DFT results

optB88-vdW gives hexagonal C2 Mo1 Si1 (P6₃mc) a density of states N(E) averaged over approximately EF ± 0.2 eV of 0.431 states/eV per atom.
r²SCAN gives Re substituting for Os in SrCaOsH6 (F-43m) (1 in 4) a lattice constant a of 7.459 Å, a mean dopant-site bond length (CN = 6) of 1.775 Å and a per-atom volume change ΔV/V0 of 0.985 %.
GGA-PBEsol gives the neutral Oᵢ defect in tetragonal aluminum niobate (I4̄m2) (30-atom cell, from the pure elements) an energy of formation of 1.07 eV.
GGA-PBE predicts that a neutral Zn vacancy in MgZnO2 (R3m) (28-atom cell) has a total spin magnetic moment of the cell of 2 Bohr magnetons and a max. atomic spin moment ms of 0.264 Bohr magnetons.
optB86b-vdW predicts that a sheet of monoclinic ordered Hf₀.₅Zr₀.₅S₂ (C2/m) (1 layer) has an electron affinity (EA) of 5.40 eV.
PET-OMat-S (machine-learned potential) gives CoNiGeSi (P21) an E_form of -0.33 eV atom⁻¹.
r²SCAN gives the As_Se defect in a sheet of Se1 Te1 W1 (1 in 12) a substitution energy E_sub of 1.68 eV.
rSCAN predicts that HgZnTe2 (P3m1) (remark: doubtful: it includes the strain energy of another functional's geometry) has an E_form of -0.36 eV atom⁻¹.
r²SCAN predicts that the Te_Br defect in matlockite-type SrFBr (1 in 8) has a total spin magnetic moment of the cell of 0.998 Bohr magnetons and a max. atomic spin moment ms of 0.424 Bohr magnetons.
r²SCAN predicts that cubic titanium hydride (111) (12.8 Å film) has a WF of 4.08 eV.
GGA-PBEsol predicts that monoclinic O7 Sc2 Si1 Ti1 (010) (Cm) (13.0 Å film) has an E_vac − E_VBM of 6.30 eV.
DFT-LDA predicts that the Ge_P defect in orthorhombic As1 O4 P1 (Pnma) (1 in 8) (remark: doubtful: it includes the strain energy of another functional's geometry) has a substitution energy E_sub of 4.86 eV.
rVV10 predicts that a sheet of Sb6SSe4Te4 (Cm) (2 layers) (remark: doubtful) has an electron affinity (EA) of 5.09 eV.
PBE+D3(BJ) predicts that a sheet of monoclinic Hf1 S2 Se2 Sn1 (Pm) (1 layer) has an E_form of -0.83 eV atom⁻¹.
GGA-PBEsol gives the neutral Ga_Al defect (10-fold site) in rhombohedral Al2 Ga2 Ge1 Pd1 (R3m) (24-atom cell, from the pure elements) an energy of formation of 0.20 eV.
GGA-PBEsol predicts that rhombohedral ordered Mg₀.₅Zn₀.₅S (112̄0) (R3m) (7.8 Å film) has a specific surface energy of 0.54 J m⁻².
GGA-PBEsol gives Sr substituting for La in LaNbO4 (I41/a) (1 in 4) a calculated largest spacing between adjacent energy levels near the Fermi level of 4.050 eV and a calculated highest occupied to lowest unoccupied eigenvalue gap of 0.000 eV. Measurements on LaNbO4 (C2/c) find an optical gap of 4.35 eV (from a fit that allows for excitons, at an unstated temperature, by diffuse reflectance, on a powder).
GGA-PBE gives orthorhombic Co2 Rh1 (010) (Immm) (3.6 Å film) a density of states N(E) averaged over approximately EF ± 0.2 eV of 1.267 states/eV per atom, a spin polarisation near the Fermi level of -53.63 % and a max. atomic spin moment ms of 1.929 Bohr magnetons.
DFT-LDA gives the neutral V_Ni defect in D019 ZrNi₃ (24-atom cell) a density of states N(E) averaged over approximately EF ± 0.4 eV of 0.409 states/eV per atom.
GGA-PBE gives wurtzite indium phosphide (101̄0) (3.6 Å film) a specific surface energy of 0.40 J m⁻². In the lab, InP (F-43m) shows a surface energy of 0.86 J/m² (single crystal, (110) face, indentation bend fracture).
RPBE predicts that the neutral Cd_Zn defect in trigonal ordered Cd₀.₇₅Zn₀.₂₅Te (P3m1) (32-atom cell, from the pure elements) (remark: doubtful: it includes the strain energy of another functional's geometry) has an energy of formation of -0.02 eV.
PBE+D3(BJ) predicts that orthorhombic ordered BiOCl₀.₇₅Br₀.₂₅ (Amm2) has a volume of 19.2 Å3/atom.
rev-vdW-DF2 predicts that a sheet of monoclinic ordered SnS₀.₅Se₀.₅ (P2₁/m) (1 layer) has a calculated band gap Eg of 0.99 eV.
GGA-PBE predicts that tetragonal Br1 Cl1 Zr1 (100) (P4/nmm) (7.0 Å film) has a density of states N(E) averaged over approximately EF ± 0.2 eV of 0.840 states/eV per atom.
r²SCAN+rVV10 gives a sheet of ordered Ge₀.₅Si₀.₅CrSe₃ a max. atomic spin moment ms of 2.970 Bohr magnetons.
RPBE predicts that tetragonal cupric oxide (101) (P4₂/mmc) (5.1 Å film) has a specific surface energy of 0.54 J m⁻².
GGA-PBE gives monoclinic La2 Lu1 O6 Y1 (Cm) a calculated minimum direct band gap of 4.115 eV.
GGA-PBE gives the Ni_Mo defect in bcc molybdenum (1 in 32) a lattice constant a of 3.152 Å, a mean dopant-site bond length (CN = 8) of 2.744 Å and a per-atom volume change ΔV/V0 of -0.797 %.
GGA-PBE predicts that a neutral O interstitial in Gd2O3 (Ia-3) (40-atom cell) has a total spin magnetic moment of the cell of 110 Bohr magnetons and a max. atomic spin moment ms of 6.790 Bohr magnetons.
PBE0@PBE gives the (001) surface of SiGe (C2/m) (13.4 Å film, hydrogen-capped) a calculated minimum direct band gap of 2.463 eV.
GGA-PBE predicts that the (010) surface of SrLaPd4As4 (C2/m) (6.5 Å film) has a WF of 3.67 eV.
PET-OMat-S (machine-learned potential) predicts that trigonal Al3 As2 P1 (P3m1) has a volume of 22.6 Å3/atom.